Calculated properties

[PBEsol+D3(BJ)] Li5PO (space group #123): CBM effective mass = 0.47 mₑ
[DFT (r2SCAN)] Sc3AlN4 (space group Pm-3m), at 6 GPa: cell volume per atom = 10.5 A^3/atom
[DFT (PBEsol)] Nb5Mo3 (space group #123), -1% isotropic strain within the (100) plane: lowest zone-center optical phonon frequency (negative if imaginary) = 57.05 cm⁻¹
[PET-OMat-S (machine-learned potential)] CsTl2InCl6 (space group R3): bulk modulus B0 = 14 GPa
[DFT (r2SCAN)] Mo3W5 (space group Pmm2): mean density of states in a window of roughly ±0.2 eV centred on EF = 0.356 states/eV per atom
[AM05] Pb6S5Se (space group #12) (remark: doubtful: it includes the strain energy of another functional's geometry): formation energy per atom = -0.49 eV per atom
[DFT (r2SCAN)] Mg3ZnO4 (space group Imm2), at 4 GPa: calculated energy gap = 3.20 eV
[DFT (PBEsol)] LuGeS (space group #129) (remark: without LO-TO splitting): highest Γ-point phonon frequency = 287 cm⁻¹
[MACE-MPA-0 (machine-learned potential)] CdB2ZrS3O3 (space group #1) (remark: without LO-TO splitting): highest Γ-point phonon frequency = 1225 cm⁻¹
[DFT (PBEsol)] Cd3Zn2Te5 (space group #160) (remark: without LO-TO splitting): highest Γ-point phonon frequency = 186 cm⁻¹
[PBEsol+SOC] Pd2PtAu (space group #123) (remark: without LO-TO splitting): highest Γ-point phonon frequency = 203 cm⁻¹
[DFT (PBEsol)] Zn4SSe2Te (space group #25): formation energy per atom = -0.61 eV per atom
[DFT (r2SCAN)] Ti2Pd3 (space group #12): mean density of states in a window of roughly ±0.2 eV centred on EF = 0.927 states/eV per atom
[OFR2] Ca2NiAuN (space group #123) (remark: doubtful: the average over energy may be far from the value at the Fermi level itself, and can even change the other way): mean density of states in a window of roughly ±0.2 eV centred on EF = 0.469 states/eV per atom
[MN12-SX] HZnOF (space group #62): calculated energy gap = 4.58 eV [observed: HZnOF (Pna21): optical gap 3.6 eV (298 K, direct transition assumed, UV-Vis Tauc plot)]
[HSE06+D3(BJ)] Hf2H4Se3S (space group #8) (remark: doubtful): harmonic mean of the directional hole effective masses = 0.300 mₑ
[DFT (PBEsol)] Pb2CdS2Se (space group P3m1) (remark: without LO-TO splitting): highest Γ-point phonon frequency = 234 cm⁻¹
[DFT (r2SCAN)] TlScF6 (space group #148), uniaxial strain ε = +2.4% along [0001]: mean lateral strain ε_lat = -1.768 %
[DD-r2SCANH] Ni4SnSiO8 (space group #216), external pressure of 4 GPa: net spin moment = 0.57 μB/atom
[hybrid DFT (HSE06)] MgCdGe2As4 (space group #82), external pressure of 2 GPa: ΔV/V = -3.037 %
[hybrid DFT (HSE06)] CoPt3 (space group C2/m): net spin moment = 0.86 μB/atom [observed: Co0.25Pt0.75 (Pm-3m): saturation moment per atom 0.61 μB]
[DFT (r2SCAN)] CaTiIr (space group P4/nmm): ρλ along the c-axis = 33.96 10⁻¹⁶ Ω m²
[DFT (r2SCAN)] ScZrCu4Ga2 (space group P-6m2): intrinsic resistivity at 300 K = 23.9 μΩ·cm
[DFT (r2SCAN)] Sn3PtS3Se5 (space group #156): harmonic mean of the directional hole effective masses = 1.169 mₑ
[DFT (r2SCAN)] TiAgB (space group Cmcm), -2.4% biaxial strain in the (100) plane: a-axis lattice constant = 3.417 Å, length of lattice vector b = 14.42 Å, unit-cell parameter c = 2.986 Å, mass per unit volume = 7.518 g/cm^3, average nearest-neighbour interatomic distance = 2.158 Å, shortest B–neighbor distance in the first coordination shell = 1.727 Å
[DFT (PBEsol)] MgZn4S5 (space group #119): lowest zone-center optical phonon frequency (negative if imaginary) = 60.73 cm⁻¹, average high-frequency dielectric constant = 5.649, polarization-averaged long-wavelength refractive index = 2.377, optical birefringence (extraordinary minus ordinary) = -0.027
[DFT (PBEsol)] RbPtO6I (space group #149) (remark: doubtful: two programs disagree under PBEsol): harmonic mean of the directional hole effective masses = 6.321 mₑ
[optB88-vdW] KNbO3 (space group P4mm), -1.5% uniaxial strain along [001]: lowest zone-center optical phonon frequency (negative if imaginary) = -169.6 cm⁻¹
[DFT (PBEsol)] Zn5Cu4 (space group #139): lowest zone-center optical phonon frequency (negative if imaginary) = 99.87 cm⁻¹
[r2SCAN+D3(BJ)] Ga2TaNbO8 (space group #8) (remark: doubtful: it includes the strain energy of another functional's geometry): formation energy per atom = -2.63 eV per atom
[rigid-ion Morse (force field)] SnSiO4 (space group #65), +4.5% [001]/[010] shear strain: energy relative to the unstrained structure = 2.528 meV atom⁻¹, shear stress τ = 1.912 GPa
[DFT-LDA] KIrS2 (space group #160): harmonic mean of the directional hole effective masses = 0.956 mₑ